Calculated properties

Crystal; Symmetry; System; Method; Remark; Result; lab value
tetragonal CaS2; I4/mmm; -; PBE+D4; without LO-TO splitting; highest optical phonon frequency at Γ 451 cm^-1; -
wurtzite ZnSe; P63mc; -; r2SCAN+rVV10; -; energy relative to zinc blende 4.39 meV atom⁻¹; -
monoclinic YScBN3; C2/m; -; optB88-vdW; doubtful: it includes the strain energy of another functional's geometry; E_f -1.64 eV atom⁻¹; -
monoclinic ZrPtSe2Te2; P2/m; -; rVV10; -; calculated band gap E_g 0.00 eV; -
TaSF2; P4/mmm; -; PBEsol; -; Debye temperature from elastic constants 370.1 K; -
trigonal CsRbSnF6; P3m1; biaxially strained by -1% in the (10-10) plane; PBEsol; -; "strain-induced change in total energy 0.847 meV atom⁻¹; average in-plane normal stress (+ tensile, − compressive) -0.417 GPa"; -
monoclinic InAl3N4; Pm; biaxially strained by +4.5% in the (001) plane; PET-OMat-S (machine-learned potential); -; "strain-induced change in total energy 47.25 meV atom⁻¹; average in-plane normal stress (+ tensile, − compressive) 13.46 GPa"; -
tetragonal Ti2CuAl; P4/mmm; -; PBEsol; doubtful: it includes the strain energy of another functional's geometry; E_f -0.24 eV atom⁻¹; -
hexagonal WN; P63/mmc; -; r2SCAN; -; volume 10.1 Å3/atom; WN (P-6m2): volume 10.23 Å³/atom (diffraction)
GaS; -; 2D sheet, +1.6% in-plane uniaxial strain perpendicular to the shortest lattice vector, other dimensions fixed; PBE; -; calculated E_g (direct) 2.320 eV; -
trigonal CdGe2I6; P-3m1; biaxially strained by +1% in the (0001) plane; rev-vdW-DF2; -; "cell length a 4.287 Å; lattice parameter c 20.57 Å; calculated density 5.171 g/cc; ⟨d_NN⟩ 3.025 Å; min. Ge–1NN distance 3.028 Å; maximum distance from Ge to its first-shell neighbors 3.030 Å"; -
ZrSiO4; P-4m2; on the lattice of ZrTiO4; PBEsol; -; hole conductivity effective mass (directional harmonic mean) 0.655 m₀; -
Zn2SnSiO6; R3; -; rigid-ion Morse (force field); -; volume 10.1 Å3/atom; -
monoclinic Ti2SeTe3; P21/m; -; rev-vdW-DF2; -; E_f -0.81 eV atom⁻¹; -
tetragonal MgSiAs2; I-42d; at the lattice parameters of MgSiP2; PBEsol; without LO-TO splitting; highest optical phonon frequency at Γ 445 cm^-1; -
orthorhombic PbGe9; Imm2; -; GFN1-xTB (tight binding); -; bulk elastic modulus 65 GPa; -